First-principles data

compound & space group & theory & ΔEf [eV/atom] & experiment \\
\hline
In6SnO7(OH)7 & P1 & r²SCAN & -1.53 & - \\
Ba7Cd2Zn4Hf4O21 & Cm & r²SCAN & -2.76 & - \\
Fe3Al7N10 (iron aluminum nitride) & R3m & r²SCAN & -1.17 & - \\
Sn3Si2O(PO4)6 & R-3 & r²SCAN & -2.37 & - \\
MgMo2N3 (magnesium molybdenum nitride) & P63/mmc & PBEsol & -0.85 & - \\
CaO2 & Pa-3 & HSE06 & -1.95 & CaO2 (CaC2 type, I4/mmm): formation enthalpy = -157.5 kcal/mol (298 K) \\
HfTa4As5 & I41 & r2SCAN+rVV10 & -0.73 & - \\
Ta4ZnGaC (tantalum zinc gallium carbide) & F-43m & r²SCAN & -0.38 & - \\
InAlTe2I2 & Pc & r2SCAN+rVV10 & -0.58 & - \\
Ti2N & R-3m & r2SCAN+D3 & -1.43 & Ti2N (P42/mnm): formation enthalpy = -397.4 kJ/mol, or -1.373 eV/atom (handbook value quoted as experimental) \\
Pb2Mn2Si2O9 & Pca21 & r2SCAN+U & -2.33 & - \\
ErNbRuOs intermetallic & F-43m & r²SCAN & -0.37 & - \\